{"formula": "SiO2", "sg": "P213, #198", "case": "neutral oxygen vacancy defect (site 1 of 2), 24-atom supercell, Si-rich conditions", "xc": "DFT (PBE)", "ΔEf [eV]": 1.07}
{"formula": "α-GeSe", "sg": "Pnma", "case": "sheet, 4 layers", "lab value": "GeSe (orthorhombic (GeS-type, Pnma)): ionisation energy 5.47 eV (photoemission)", "xc": "DFT (r2SCAN)", "VBM depth below vacuum [eV]": 4.73}
{"formula": "NaAsF6", "sg": "Fm-3m", "xc": "hybrid DFT (HSE06)", "calculated direct gap Eg,dir [eV]": 7.582}
{"formula": "TiTa2N3", "sg": "I4/mmm", "case": "(001) surface, 19.5 Å film", "xc": "DFT (r2SCAN)", "N(E) within ~0.2 eV of EF [states/eV per atom]": 0.416}
{"formula": "Ti4TeS3", "sg": "P-6m2, #187", "case": "tungsten-on-titanium substitution (3-fold site), 25% W doping", "xc": "DFT (PBE)", "N(E) within ~0.4 eV of EF [states/eV per atom]": 0.805}
{"formula": "NbPt2Si3", "sg": "Pmc21, #26", "case": "neutral niobium on the platinum site (5-fold site), 24-atom supercell, referenced to the pure elements", "xc": "DFT (PBEsol)", "remark": "doubtful: it includes the strain energy of another functional's geometry", "ΔEf [eV]": 2.39}
{"formula": "In2AlP2As", "sg": "P3m1, #156", "case": "carbon-on-phosphorus substitution (next to 1 Al and 3 In), substitution level 1/8", "xc": "DFT (PBE)", "lattice parameter a [Å]": 4.100, "c-axis lattice parameter [Å]": 10.06, "doped-site bond distance d_avg, averaged over the 4 nearest neighbours [Å]": 2.175, "change in average atomic volume [%]": -3.737}
{"formula": "Ni2TlS2", "sg": "I4/mmm, #139", "case": "neutral thallium vacancy defect, 25-atom supercell, referenced to the pure elements", "xc": "PET-OMat-S (machine-learned potential)", "ΔEf [eV]": 0.22}